Computed values

According to HSE12s, CsGdSeS (space group P2/m, no. 10) (1 + 1 superlattice) has a highest spin magnetic moment among all atomic sites of 7.041 Bohr magnetons.
At the HSE06 level, a 2D form of chromium sulfide chloride (CrSCl) (two layers, turned 180°, Cl over Cl) shows a highest spin magnetic moment among all atomic sites of 2.992 Bohr magnetons.
According to LDA+U, wolframite-type manganese molybdate (space group P2/c, no. 13) (remark: not the ground state) has a highest spin magnetic moment among all atomic sites of 4.474 Bohr magnetons.
Experiment gives CeAuGe (P63mc) an ordered moment of 1.05 μB (for Ce, 1.5 K, neutron powder diffraction). At the PBEsol level, CeAuGe (space group P63mc) shows a highest spin magnetic moment among all atomic sites of 0.782 Bohr magnetons.
According to r2SCAN, MnCdSe2 (space group P-3m1) (3 + 3 superlattice) (remark: not the ground state) has a highest spin magnetic moment among all atomic sites of 4.395 Bohr magnetons.
At the HISS level, Fe3CuBi2Sb2Te4 (space group Pm, no. 6) (1 + 1 superlattice) (remark: not the ground state) shows a highest spin magnetic moment among all atomic sites of 2.909 Bohr magnetons.
At the HSE06 level, gadolinium vanadate (GdVO4) (space group I4_1/amd, no. 141) shows a highest spin magnetic moment among all atomic sites of 6.941 Bohr magnetons.
At the HSE06 level, CrWMn2O8 (space group C2/m, no. 12) (2 + 2 superlattice) shows a highest spin magnetic moment among all atomic sites of 4.572 Bohr magnetons.